Computed values

- Hf3Zr2N5 (C2/m): PBEsol lattice constant a 5.529 Å, lattice constant b 3.198 Å, lattice constant c 13.21 Å
- ordered Mo0.5W0.5Se2 (#187), sulfur dopant on a selenium site (next to 3 W), 1 in 16: PBE+D3(BJ) lattice constant a 3.269 Å, lattice constant c 12.74 Å, mean distance from the doped site to its 3 nearest neighbours 2.411 Å, change in volume per atom -0.707 %
- 2H-lanthanum(II) bromide: PBE+D3(BJ) lattice constant a 4.074 Å, lattice constant c 13.68 Å; vs experiment: a = 4.099, c = 13.9 Å
- L12 VPt3: PBE lattice constant a 3.919 Å, density 17.56 g/cm³, mean distance to the nearest neighbour 2.771 Å, shortest distance between two atoms 2.771 Å; vs experiment: a = 3.879 Å (diffraction)